Calculated properties

Task: estimate the RPBE result for B1 zirconium(III) nitride (under 10 GPa).
Answer: average volume per atom 11.9 Å3/atom
In experiments on ZrN (Fm-3m) at ambient pressure, the volume is 11.99 Å³/atom (diffraction).

Q: What does PET-OMat-S (machine-learned potential) give for InCu2Sb (P-6m2)?
A: The average volume per atom is 19.1 Å3/atom.

Q: What does LDA give for InN (F-43m)?
A: The average volume per atom is 15.0 Å3/atom.
Experiment gives InN (P63mc) a volume of 15.39 Å³/atom (diffraction).

Q: What does r2SCAN+SOC give for Mo2ZrCN2 (P3m1)?
A: The average volume per atom is 10.9 Å3/atom.

Q: What does r²SCAN give for NbCo2Al (P4/mmm)?
A: The average volume per atom is 12.6 Å3/atom.

Task: estimate the PBEsol result for disodium telluride (Fm-3m).
Answer: average volume per atom 31.6 Å3/atom
As measured, it has a volume of 32.60 Å³/atom (diffraction).

Task: estimate the PW91 result for NbCu (P6_3/mmc).
Answer: average volume per atom 16.8 Å3/atom

Task: estimate the MACE-MPA-0 (machine-learned potential) result for hcp calcium metal (P6_3/mmc) (starting from the Cmcm structure).
Answer: average volume per atom 42.5 Å3/atom
In the lab, Ca (Fm-3m) shows a volume of 43.63 Å³/atom (299 K, diffraction).

Task: estimate the PBEsol result for zinc-blende aluminium arsenide.
Answer: average volume per atom 22.9 Å3/atom
Experiment gives it a volume of 22.67 Å³/atom (diffraction).

Q: What does PET-OMAD-S (machine-learned potential) give for MgZnO2 (R3m)?
A: The average volume per atom is 11.9 Å3/atom.

Task: estimate the rSCAN result for stolzite (lead(II) tungstate).
Answer: average volume per atom 14.7 Å3/atom
In the lab, it shows a volume of 15.28 Å³/atom (diffraction).

Q: What does r2SCAN+D3(BJ) give for rock-salt muriate of potash (Fm-3m) (under 4 GPa)?
A: The average volume per atom is 26.3 Å3/atom.
In experiments on KCl (Fm-3m) at ambient pressure, the volume is 31.08 Å³/atom (298 K, diffraction).

Task: estimate the LDA result for α-anhydrous beryllium sulfate ((001)-plane biaxial strain: +2.4%).
Answer: average volume per atom 11.6 Å3/atom
Measurements on unstrained BeSO4 (I-4) find a volume of 11.59 Å³/atom (diffraction).

Task: estimate the MEAM (force field) result for rock-salt niobium(IV) carbide (Fm-3m) ((001)-plane biaxial strain: +1.6%).
Answer: average volume per atom 12.1 Å3/atom
Measurements on unstrained NbC (Fm-3m) find a volume of 11.16 Å³/atom (diffraction).

Q: What does LDA give for sinoite (disilicon dinitride oxide)?
A: The average volume per atom is 11.7 Å3/atom.
Experimentally, it has a volume of 11.70 Å³/atom (diffraction).

Task: estimate the PBEsol result for CuAu-ordered AlGaAs2 (P-4m2).
Answer: average volume per atom 22.8 Å3/atom